DFT results

We ran DFT (PBE) on VSiC₂ (P3m1, No. 156) (remark: without LO-TO splitting) and found that its top optical phonon is 787 cm-1.
We ran MACE-MPA-0 (machine-learned potential) on In₂GeHfO₇ (Cm, No. 8) and found that its bulk modulus is 111 GPa.
We ran MACE-MPA-0 (machine-learned potential) on Cd₂SSe (P3m1, No. 156) (biaxially strained by -3% in the (0001) plane) (remark: without LO-TO splitting) and found that its top optical phonon is 252 cm-1.
When Ge₂SbAuTe₅ (P3m1, No. 156) (biaxially strained by +2% in the (0001) plane) is calculated with DFT (PBE), the density of states within about 0.2 eV of the Fermi level is 0.660 states/eV per atom, the energy relative to the unstrained cell is 3.221 meV/atom and the mean in-plane stress, positive in tension is 0.972 GPa.
When lutetium fluoride (LuF₃) (P3̄m1, No. 164) is calculated with DFT (PBEsol) (remark: without LO-TO splitting), the top optical phonon is 443 cm-1. In the lab, LuF3 (Pnma) shows a highest zone-centre phonon of 528 cm⁻¹ (295 K, polarized Raman).
We ran DFT (PBE) on titanium vanadium silicide (TiVSi₂) (Pmmm, No. 47) and found that its lattice constant a is 3.443 Å, its lattice constant b is 3.771 Å, its lattice constant c is 4.249 Å, its density is 4.664 g/cm³ and its mean distance to the nearest neighbour is 2.553 Å.
When a free-standing 2D crystal of ZnGeSe₃ is calculated with DFT (PBEsol), the density of states within about 0.2 eV of the Fermi level is 0.322 states/eV per atom.
When cubic CsPbBr3 (Pm-3m) is calculated with HSE06@PBE, the calculated smallest direct gap is 1.950 eV.
We ran PBE+D3(BJ) on InGaSSe (Pm) (+1.5% uniaxial strain along [100]) and found that its volume is 25.5 Å³/atom.
We ran PET-MAD-S 1.6+D3(BJ) (machine-learned potential) on Al₂SiO₅ (C2/c, No. 15) and found that its bulk modulus is 248 GPa. Experiment gives Al2SiO5 (Pnma) a bulk modulus of 171 GPa (single crystal, single-crystal X-ray diffraction to 5.29 GPa).
When potassium rubidium chromium oxide (KRbCr₂O₃) (R3̄m, No. 166) is calculated with CHGNet 0.3.0 (machine-learned potential), the volume is 30.0 Å³/atom.
We ran PBE+D3 on sodium bismuth sulfide (NaBiS₂) (R3̄m, No. 166) (under an applied pressure of 3 GPa) and found that its volume is 22.6 Å³/atom.
When InGa₂P₂Sb (P3m1, No. 156) is calculated with DFT (PBE), the density is 4.724 g/cm³, the mean distance to the nearest neighbour is 2.504 Å, the lattice constant a is 4.134 Å, the lattice constant c is 10.40 Å and the mean distance from the P site to its 4 nearest neighbours is 2.485 Å.
We ran DFT (PBEsol) on yttrium scandium aluminum nitride (Y₂Sc₂AlN₅) (R3̄m, No. 166) and found that its lattice constant a is 3.233 Å, its lattice constant c is 39.23 Å, its density is 5.116 g/cm³ and its mean distance to the nearest neighbour is 2.253 Å.
We ran PET-OMat-S (machine-learned potential) on rock-salt SnTe (biaxially strained by +1% in the (001) plane) and found that its energy relative to the unstrained cell is 2.232 meV/atom and its mean in-plane stress, positive in tension is 1.045 GPa.
We ran DFT (LDA) on niobium tantalum boride (NbTaB₂) (P4/mmm, No. 123) (remark: doubtful: it includes the strain energy of another functional's geometry) and found that its energy of formation is -0.63 eV/atom.